Computed values

According to DFT-PBEsol, CsCl-type ZrRu has a cell volume per atom of 17 Å³/atom. In the lab, ZrRu (Pm-3m) shows a volume of 17.21 Å³/atom (diffraction).